First-principles data

[r²SCAN] C40 TaSi2 in P6422: electronic DOS in a window of about ±0.4 eV centered on the Fermi energy = 0.277 states/eV per atom, G_VRH = 154.5 GPa, aggregate Young's modulus Y (VRH) = 367.3 GPa, c11 = 379.8 GPa, c12 = 81.73 GPa, c13 = 91.37 GPa; vs observed: shear modulus = 151 GPa (295 K, resonant ultrasound spectroscopy), Young's modulus = 359 GPa (295 K, resonant ultrasound spectroscopy), C11 = 375.3 GPa (resonant ultrasound spectroscopy), C12 = 78.4 GPa (resonant ultrasound spectroscopy), C13 = 90.1 GPa (resonant ultrasound spectroscopy)
[GGA-PBEsol] HfTaNb2S8, N_S center (next to 2 Nb and 1 Ta) in a sheet, 1/24 substitution: electronic DOS in a window of about ±0.4 eV centered on the Fermi energy = 0.327 states/eV per atom
[HSE] IrCu3 in P63/mmc: electronic DOS in a window of about ±0.4 eV centered on the Fermi energy = 0.546 states/eV per atom
[r²SCAN] NbW3S7Se in Cm, As_S center (site 4 of 7), 1/14 substitution: electronic DOS in a window of about ±0.4 eV centered on the Fermi energy = 0.280 states/eV per atom
[HISS] Ga2Al6N7P in P3m1, Zn_Ga center (next to 1 N), 25% Zn-doped: electronic DOS in a window of about ±0.4 eV centered on the Fermi energy = 0.031 states/eV per atom
[HSE] Pt6PdNi8 in C2/m, neutral Ni-on-Pt antisite (site 1 of 2), 30-atom cell (remark: doubtful: the cells may be in different spin or electronic states, so their differences needn't come from the stated change): electronic DOS in a window of about ±0.4 eV centered on the Fermi energy = 0.347 states/eV per atom, spin polarization around the Fermi energy = -30.93 %, net magnetic moment of the simulation cell (spin only) = 22.43 μB, max. atomic spin moment ms = 1.312 μB
[r2SCAN+SOC] HfZrCN in P4mm, neutral Hf vacancy (next to 4 C and 2 N), 48-atom cell: electronic DOS in a window of about ±0.4 eV centered on the Fermi energy = 0.216 states/eV per atom
[TM] La2RuPd in Fm-3m, Ru_La⁰ center, periodic cell with 32 atoms: electronic DOS in a window of about ±0.4 eV centered on the Fermi energy = 0.719 states/eV per atom